Computed values

* trigonal Rb3Sb2Br9 [#164], on the r2SCAN+rVV10 structure: LC-ωPBE calculated energy band gap 6.3 eV [experimental value: optical gap = 2.48 eV (at an unstated temperature)]